When calcium cyanamide (R-3m, No. 166) is calculated with an estimate of Eu²⁺'s light (r²SCAN+U ΔSCF and a learned potential's force constants, scaled to measurement), the estimated photon energy of the 5d–4f luminescence of divalent europium is 2.23 eV.
When BaCaSiS4 (Pnma, No. 62) is calculated with an estimate of Eu²⁺'s light (r²SCAN+U ΔSCF and a learned potential's force constants, scaled to measurement), the estimated photon energy of the 5d–4f luminescence of divalent europium is 2.33 eV.
We ran an estimate of Eu²⁺'s light (r²SCAN+U ΔSCF and a learned potential's force constants, scaled to measurement) on Ca2SiS4 (Pnma) (site: Ca2) and found that its estimated photon energy of the 5d–4f luminescence of divalent europium is 2.18 eV.
We ran r²SCAN+U ΔSCF estimate, scaled to measurement (by force constants at a structure that a learned potential relaxed and DFT didn't) on Ba2Ca(BO3)2 (C2/m, No. 12) and found that its estimated photon energy of the 5d–4f luminescence of divalent europium is 2.70 eV.
When potassium sodium hexafluorosilicate (F-43m, No. 216) (site: K) is calculated with an estimate of Eu²⁺'s light (r²SCAN+U ΔSCF and a learned potential's force constants, scaled to measurement), the estimated photon energy of the 5d–4f luminescence of divalent europium is 3.81 eV.
We ran an estimate of the light of Eu²⁺ (r²SCAN+U ΔSCF, scaled to measurement, and a learned potential's force constants for a structure that it relaxed and DFT didn't) on CsKSi2H6 (R-3m, No. 166) and found that its estimated photon energy of the 5d–4f luminescence of divalent europium is 2.12 eV.
We ran an estimate of Eu²⁺'s light (r²SCAN+U ΔSCF and a learned potential's force constants, scaled to measurement) on CsCl-type potassium bromide and found that its estimated photon energy of the 5d–4f luminescence of divalent europium is 2.90 eV.
We ran an estimate of Eu²⁺'s light (r²SCAN+U ΔSCF and a learned potential's force constants, scaled to measurement) on Ba2SrBr6 (Immm) and found that its estimated photon energy of the 5d–4f luminescence of divalent europium is 3.08 eV.
When hexagonal barium bromide is calculated with an estimate of Eu²⁺'s light (r²SCAN+U ΔSCF and a learned potential's force constants, scaled to measurement), the estimated photon energy of the 5d–4f luminescence of divalent europium is 3.04 eV.
When Rb2SiF6 (Fm-3m) is calculated with an estimate of Eu²⁺'s light (r²SCAN+U ΔSCF and a learned potential's force constants, scaled to measurement), the estimated photon energy of the 5d–4f luminescence of divalent europium is 3.73 eV.
When potassium metathiosilicate (C2/m, No. 12) is calculated with an estimate of the light of Eu²⁺ (r²SCAN+U ΔSCF, scaled to measurement, and a learned potential's force constants for a structure that it relaxed and DFT didn't), the estimated photon energy of the 5d–4f luminescence of divalent europium is 1.99 eV.
When KNaS (Pnma) is calculated with an estimate of Eu²⁺'s light (r²SCAN+U ΔSCF and a learned potential's force constants, scaled to measurement), the estimated photon energy of the 5d–4f luminescence of divalent europium is 2.44 eV.
We ran an estimate of Eu²⁺'s light (r²SCAN+U ΔSCF and a learned potential's force constants, scaled to measurement) on Rb3PS4 (Pnma) and found that its estimated photon energy of the 5d–4f luminescence of divalent europium is 2.18 eV.